How well do first-principles methods describe C9H9FN2O (P-1)?

Volume. Calculations give 9.03 Å³/atom with r2SCAN+rVV10. Experiment gives 9.83 Å³/atom (296 K, diffraction).